Computed values

Task: estimate the a hybrid's calculation of manganese's light (HSE06 ΔSCF on r²SCAN+U's structure, scaled to measurement) result for MgZnSiO4 (space group Pnma).
Answer: energy of Mn²⁺'s emission 1.93 eV

Task: estimate the HSE06 with spin-orbit coupling where it matters, at 300 K result for Cd(ClO4)2 (space group Pa-3) (carriers: electrons).
Answer: density-of-states mass of the electrons in HSE06 0.48 mₑ

Q: What does r²SCAN+rVV10 give for Pb8La4V5S22 (space group P-1)?
A: The exfoliation energy is 32.3 meV/Å² and the exfoliation energy without the dispersion term is 14.2 meV/Å².

Task: estimate the r²SCANh result for CsTh2I5 (space group P-1).
Answer: calculated band gap 0.8 eV

Task: estimate the r²SCAN+U result for Ba7Fe8CrAs16O44 (space group Pm) (remark: the magnetic order is undecided).
Answer: net magnetic moment 0.1 μB/atom

Task: estimate the r2SCAN meta-GGA result for the (0001) hexagonal Laves phase Mn2Co3Ge surface (space group P63/mmc).
Answer: surface energy 1.8 J/m2

Task: estimate the r2SCAN meta-GGA result for OsSeS (space group R3).
Answer: formation energy -0.4 eV/atom

Task: estimate the r²SCAN+rVV10 result for the (001) NaTa6Ni30Cu6Te6 surface (space group Cmmm) (without spin polarization).
Answer: work function 3.1 eV

Q: What does r2SCAN meta-GGA give for CoRu (space group Pmma)?
A: The shear modulus is 131 GPa and the Young's modulus is 334 GPa.

Task: estimate the r2SCAN meta-GGA result for elpasolite Cs2KAlF6.
Answer: net magnetic moment 0.0 μB/atom

Q: What does r2SCAN meta-GGA give for H(i) in NbMo3B4 (space group Cm)?
A: The binding energy of one added H atom is -1.13 eV, the volume that one added H atom takes up is 2.6 Å³ and the change of the cell's net moment with one H atom added is 0.00 μB.

Q: What does r2SCAN meta-GGA give for the (210) Li4Ta3Mo4Re3N16 surface (space group Amm2)?
A: The surface energy is 2.2 J/m2.